Simulation summary

When NbLa2KO6 in C2/m, monoclinic (under biaxial strain of -1.5% in the (010) plane) is calculated with PET-OMat-S (machine-learned potential), the volume is 15.8 Å³/atom. We ran DFT-PBEsol on TiNb2 in Cmmm and found that its volume is 17.1 Å³/atom. When SiO2 in Ibam, orthorhombic is calculated with DFT-HSE06, the volume is 13.6 Å³/atom. When SiO2 (P3121) is measured, the volume is 12.58 Å³/atom (diffraction). We ran DFT-PBEsol on Mo3Ti in Fm-3m, cubic and found that its volume is 15.2 Å³/atom. We ran DFT-r2SCAN on Al5Ru in Pmmm, orthorhombic and found that its volume is 14.9 Å³/atom. We ran r2SCAN+SOC on TaRbF3 in Pm-3m, cubic (under biaxial strain of -1.5% in the (001) plane) and found that its volume is 15.8 Å³/atom. We ran DFT-r2SCAN on MgCdSi2Sb3P in P1 and found that its volume is 27.6 Å³/atom. When In4CN2O in I-42m is calculated with DFT-HSE06, the volume is 15.9 Å³/atom.